Calculations on Se3 Sn1 Te1 Zn3 (R3m, no. 160) with DFT-PBEsol yield a V/N of 27 Å^3/atom.
Calculations on Al4 N3 P1 (P3m1, no. 156) with MACE-MPA-0 (machine-learned potential) yield a V/N of 13 Å^3/atom.
Calculations on zinc blende InP (ε_[110] = +0.8%, uniaxial) with r2SCAN+D3(BJ)-ATM yield a V/N of 26 Å^3/atom. As measured, unstrained InP (F-43m) has a volume of 25.41 Å³/atom (diffraction).
With DFT (LDA), we obtain for P (R-3m, no. 166) (external pressure of 4 GPa) a V/N of 18 Å^3/atom. In experiments on P (Cmce) at ambient pressure, the volume is 19.03 Å³/atom (293 K, diffraction).
Calculations on Hf1 N2 O1 Zr1 (I4mm, no. 107) (external pressure of 9 GPa) with DFT-PBEsol yield a V/N of 16 Å^3/atom.
With DFT (LDA), we obtain for Ca2 Mo1 O5 (C2, no. 5) (external pressure of 6 GPa) a V/N of 13 Å^3/atom.
With rigid-ion Morse (force field), we obtain for 2H-CuAlO2 (P63/mmc) (-0.8% biaxial strain in the (10-10) plane) a V/N of 10 Å^3/atom. Measurements on unstrained CuAlO2 (P63/mmc) find a volume of 9.99 Å³/atom (diffraction).
Calculations on Al5 Nb1 Ni4 (P4/mmm, no. 123) with DFT-PBEsol yield a V/N of 13 Å^3/atom.
With r2SCAN+SOC, we obtain for Ag1 Al1 Cu2 (I-4m2, no. 119) a V/N of 14 Å^3/atom.
Calculations on ordered ZrWAl0.75Ga0.25 (Amm2, no. 38) with DFT-HSE06 yield a V/N of 18 Å^3/atom.
Calculations on Cs2AgBiBr6 (Fm-3m) with MACE-MPA-0 (machine-learned potential) yield a V/N of 38 Å^3/atom.
Calculations on SnSi5 (Imm2) with PET-OMAD-S (machine-learned potential) yield a V/N of 22 Å^3/atom.